HfNb₃O₆ (R3̄), H in an interstitial position (Hᵢ), under the most favorable growth conditions for the defect | r2SCAN with HSE06 band edges | defect formation energy of the +1 charge state for E_F at the valence band edge: -0.49 eV
Na4Si23 (Pm-3n), (100) surface, ending in Na2Si6 (out of Na3Si6) over 2 Si | DFT-r2SCAN | WF: 3.84 eV
AlB2-type BaGa2 (P6/mmm), (10-10) surface, ending in half a plane of Ba over Ga | DFT-r2SCAN | WF: 2.12 eV
Sb₂Se₃ (R3̄c), (0001) surface plane, Sb termination above 3 Se, from the bulk band edges | DFT-HSE06 | ionization potential: 4.68 eV; vs experiment: Sb2Se3 (orthorhombic, Pbnm setting, Pnma): ionisation energy = 5.13 eV ((100) face, XPS valence band edge and secondary electron cut-off)
Mg₄B₆O₁₃ (I4̄3m), (110) surface plane, half a layer of B termination above 2 O, from the bulk band edges | DFT-HSE06 | electron affinity: 1.89 eV
Gd₂V₂O₇ (Fd3̄m), (110) surface plane, 2 O termination above GdV | DFT-r2SCAN | WF: 3.42 eV
hexagonal BN, Li interstitial migration, q=+1 | DFT-HSE06 (remark: this method missed its lab check) | E_mig (within the (0 0 1) plane): 0.48 eV
Te₂O₃F₂ (P1̄), interstitial Te (Teᵢ), under the most favorable growth conditions for the defect | r2SCAN+rVV10 with HSE06 band edges (remark: further charges may be stable) | defect formation enthalpy with the Fermi energy at midgap: 3.45 eV
Suzuki phase Na₆CdCl₈, Cl vacancy defect (v_{Cl}), Wyckoff position 24e (0.24, 0, 0), at the chemical potential limit most favorable to the defect | r2SCAN with HSE06 band edges (remark: further charges may be stable) | defect formation enthalpy with the Fermi energy at midgap: 0.68 eV
cubic ZrP₂O₇ (Pa3̄), (100) surface plane, O termination above P, from the bulk band edges | DFT-r2SCAN | electron affinity: 4.56 eV
Li₃NbO₄ (I4̄3m), Co replacing Li (Co_{Li}), under the most favorable growth conditions for the defect | r2SCAN with HSE06 band edges (remark: further charges may be stable) | defect formation enthalpy with the Fermi energy at midgap: -0.10 eV
NbMn₂P₁₂ (C2/c), (001) surface plane, P termination above Mn | DFT-r2SCAN | outward shift δz of outer P atoms with respect to mid-slab: 0.10 Å
Zn₃Te₂Se (Cc), Zn vacancy defect (v_{Zn}), Wyckoff position 4a at (0, 0.08, 0), chemical potentials most favourable to the defect | r2SCAN+rVV10 with HSE06 band edges (remark: further charges may be stable) | defect formation enthalpy with the Fermi energy at midgap: 0.59 eV
Ca₅P₃F (P6₃/mcm), (0001) surface plane, half a layer of Ca₂F termination above Ca₃P₃, from the bulk band edges | DFT-HSE06 | electron affinity: 0.87 eV
Ac₄PtSe₃ (Cmmm), neutral Ac vacancy defect (v_{Ac}), 4i, frac. coords. 0 0.25 0, μ_Ac at the Ac-rich limit | r2SCAN+rVV10 | formation enthalpy: 2.55 eV
LiNbO3-type ZnTiO₃, antisite Ti on the Zn sublattice (Ti_{Zn}) | DFT-HSE06 | ε(2+/+) − E_v: 3.51 eV | E_c − ε(2+/+): 1.06 eV
IrSbAs (P2₁/c), Sn replacing As (Sn_{As}), under the most favorable growth conditions for the defect | r2SCAN with HSE06 band edges | defect formation energy of the 0 charge state for E_F at the valence band edge: 1.06 eV | defect formation energy of the -1 charge state for E_F at the valence band edge: 1.07 eV
NdRhSi₂ (Cmcm), (001) surface plane, NdRhSi₂ termination above NdRhSi₂ | DFT-r2SCAN | WF: 3.93 eV
Cu₂SnSeS₂ (Cmc2₁), (110) surface plane, CuS termination above CuS | DFT-r2SCAN | WF: 5.62 eV
ordered Hf₀.₅Zr₀.₅O₂ (Pc), H–Mg complex (Hᵢ–Mg_{Hf}), long-range-ordered alloy | DFT-HSE06 (remark: the host may rearrange around Mg_Hf–H_i(+1)) | ε(+/-) − E_v: 1.07 eV | E_c − ε(+/-): 4.52 eV
CuInHfS4 (Imma), N on S's site, site 8h at 0 0.01 0.25, in the growth that favours it most | r2SCAN with HSE06 band edges | defect formation enthalpy with the Fermi energy at midgap: 1.67 eV
Cu₂MgSiTeSe₃ (Cm), N replacing Se (N_{Se}), Wyckoff position 2a at (0.89, 0, 0.74), chemical potentials most favourable to the defect | r2SCAN with HSE06 band edges (remark: further charges may be stable) | defect formation energy of the 0 charge state for E_F at the valence band edge: 2.67 eV | defect formation energy of the -1 charge state for E_F at the valence band edge: 3.19 eV
In₂GeSe₄ (C2/m), (110) surface plane, Se termination above In | r2SCAN+rVV10 | half the trace of the surface stress tensor (tensile positive): -0.3 N/m
B₀.₀₆₇Bi₁.₉₃₃Te₃ (R3̄m), substitutionally disordered alloy | DFT-HSE06 (remark: The cell didn't keep the structure that is given, since its atoms moved up to 1.2 Å from their sites, so its values are those of a distorted form) | conduction band edge near k = (0.13, 0, 1.33) relative to the VBM: 1.33 eV | conduction band edge near k = (0, 0.09, 0.27) relative to the VBM: 1.49 eV
corundum (Al₂O₃), F–Cl complex (F_{O}–Cl_{O}) | DFT-HSE06 | binding energy E_b for Cl_{O}• + F_{O}• ⇌ (Cl_{O}-F_{O})•• (positive means attraction): -0.18 eV | binding energy E_b for Cl_{O}• + F_{O}′ ⇌ (Cl_{O}-F_{O})× (positive means attraction): 1.25 eV
EuBi₂S₄ (Pnma), (001) surface plane, S termination above BiS | DFT-r2SCAN | WF: 4.31 eV
alpha-As₂Te₃ (C2/m), Ge replacing As (Ge_{As}), 4i site, fractional coordinates 0.29, 0, 0.86, growth regime where this defect forms most readily | r2SCAN+rVV10 with HSE06 band edges (remark: further charges may be stable) | defect formation energy of the 0 charge state for E_F at the valence band edge: 0.48 eV | defect formation energy of the -1 charge state for E_F at the valence band edge: 0.57 eV
NaBS₂ (R3̄c), (101̄1) surface plane, S termination above BS | DFT-r2SCAN | height of occupied surface states above the valence-band maximum (VBM): 0.25 eV | half the trace of the surface stress tensor (tensile positive): -0.1 N/m
Ba2LuSbO6 (Fm-3m), (111) surface, ending in half a plane of Lu over BaO3 | DFT-r2SCAN | height of occupied surface states above the valence-band maximum (VBM): 0.30 eV | depth of empty surface states below the conduction band minimum: 2.46 eV | half the trace of the surface stress tensor (tensile positive): -0.2 N/m
YRh₃Si₂ (Imma), (101) surface plane, half a layer of Rh termination above 2 Si | DFT-r2SCAN | half the trace of the surface stress tensor (tensile positive): 1.7 N/m
RbNaZn2P2 (P-3m1), P vacancy, in the growth that favours it most | r2SCAN with HSE06 band edges (remark: further charges may be stable) | defect formation energy of the +3 charge state for E_F at the valence band edge: 1.31 eV | defect formation energy of the +2 charge state for E_F at the valence band edge: 1.30 eV | defect formation energy of the +1 charge state for E_F at the valence band edge: 1.59 eV | defect formation energy of the 0 charge state for E_F at the valence band edge: 2.80 eV | defect formation energy of the -1 charge state for E_F at the valence band edge: 3.92 eV | defect formation energy of the -2 charge state for E_F at the valence band edge: 5.13 eV
alpha-CaAlF₅, Ti replacing Al (Ti_{Al}) | r2SCAN with HSE06 band edges | FWHM at 300 K of the luminescence from hole capture by a centre of charge 0: 0.87 eV